Simulation summary

LaIr2GeSi (space group No. 107), V(Ge)^0 center, 25-atom cell, from the pure elements
functional: PET-OMat-S (machine-learned potential)
defect formation energy: 2.54 eV

VCoSi (space group No. 216)
functional: PBEsol
atomic volume: 12.8 Å^3/atom
measured: VCoSi (Pnma): volume 12.23 Å³/atom (293 K, diffraction)